Q: What does rev-vdW-DF2 give for purple plague (AuAl₂) [Fm3̄m, No. 225]?
A: The density of states within about 0.2 eV of the Fermi level is 0.307 states/eV per atom and the mean Fermi velocity is 10.89 10⁵ m/s.

Task: estimate the DFT-PBE result for intermetallic RhCuAl₂ [P4mm, No. 99] (+2% biaxial strain in the (001) plane, other dimensions held).
Answer: density of states within about 0.2 eV of the Fermi level 0.463 states/eV per atom, mean Fermi velocity 4.790 10⁵ m/s and energy relative to the unstrained cell 8.543 meV/atom

Q: What does DFT-PBE give for Hf₂Ti₂Si₃Ge [Pm, No. 6]?
A: The density of states within about 0.2 eV of the Fermi level is 0.283 states/eV per atom.

Q: What does DFT-PBEsol give for InBSb2 [P-4m2] (+1.5% uniaxial strain along [001]) (remark: doubtful)?
A: The density of states within about 0.2 eV of the Fermi level is 0.147 states/eV per atom.

Q: What does DFT-PBEsol give for VHI [P6₃/mmc, No. 194]?
A: The density of states within about 0.2 eV of the Fermi level is 1.243 states/eV per atom, the spin polarisation near the Fermi level is 100 % and the largest spin moment on one atom is 2.489 μB.

Task: estimate the DFT (LDA) result for intermetallic NiCu [I4₁/amd, No. 141] (remark: doubtful).
Answer: density of states within about 0.2 eV of the Fermi level 1.141 states/eV per atom

Task: estimate the DFT-PBE result for CdHgSTe [P4/mmm, No. 123] (at 3 GPa).
Answer: density of states within about 0.2 eV of the Fermi level 0.285 states/eV per atom and mean Fermi velocity 7.228 10⁵ m/s

Task: estimate the DFT (LDA) result for intermetallic TaAl [R3̄m, No. 166].
Answer: density of states within about 0.2 eV of the Fermi level 0.653 states/eV per atom and mean Fermi velocity 4.731 10⁵ m/s

Task: estimate the WC result for the titanium aluminum antimonide TiAlSb₂ [P4̄m2, No. 115].
Answer: density of states within about 0.2 eV of the Fermi level 0.887 states/eV per atom, mean Fermi velocity 1.827 10⁵ m/s, spin polarisation near the Fermi level 83.59 % and largest spin moment on one atom 0.715 μB

Task: estimate the DFT-PBEsol result for intermetallic NaGa₄ [I4/mmm, No. 139] (+1% uniaxial strain along [001]).
Answer: density of states within about 0.2 eV of the Fermi level 0.206 states/eV per atom, energy relative to the unstrained cell 0.749 meV/atom and uniaxial stress, positive in tension 1.093 GPa

Task: estimate the DFT-PBE result for intermetallic PtNi [P3̄m1, No. 164].
Answer: density of states within about 0.2 eV of the Fermi level 1.865 states/eV per atom, mean Fermi velocity 2.327 10⁵ m/s, spin polarisation near the Fermi level -72.73 % and largest spin moment on one atom 0.838 μB
Experimentally, Ni0.5Pt0.5 (alloy, Fm-3m) has an ordered moment of 0.28 μB (for Ni, magnetic diffuse neutron scattering).

Q: What does DFT (LDA) give for Ge₈SiC [Imm2, No. 44] (+3.38% shear strain between [100] and [010]) (remark: doubtful)?
A: The density of states within about 0.2 eV of the Fermi level is 0.105 states/eV per atom.

Q: What does rev-vdW-DF2 give for GeBiSbS₄ [R3m, No. 160]?
A: The density of states within about 0.2 eV of the Fermi level is 0.415 states/eV per atom.

Task: estimate the DFT-PBE result for rock-salt hafnium mononitride [Fm3̄m, No. 225].
Answer: density of states within about 0.2 eV of the Fermi level 0.312 states/eV per atom, mean Fermi velocity 10.65 10⁵ m/s, shear modulus (Hill average) 157.4 GPa, Young's modulus (Hill average) 395.5 GPa, elastic constant C11 587.2 GPa and elastic constant C12 111.6 GPa
Measurements on it find a shear modulus of 141 GPa (isotropic average), a Young's modulus of 411 GPa (rock salt), a C11 of 679 GPa (295 K, neutron scattering) and a C12 of 119 GPa (295 K, neutron scattering).

Task: estimate the DFT-PBE result for tetragonal WSi2 [I4/mmm] (-0.75% biaxial strain in the (100) plane).
Answer: density of states within about 0.2 eV of the Fermi level 0.088 states/eV per atom, energy relative to the unstrained cell 2.555 meV/atom and mean in-plane stress, positive in tension -3.955 GPa

Q: What does DFT-PBEsol give for W2AuAl5 [P4/mmm] (+1.5% biaxial strain in the (001) plane) (remark: doubtful)?
A: The density of states within about 0.2 eV of the Fermi level is 0.209 states/eV per atom.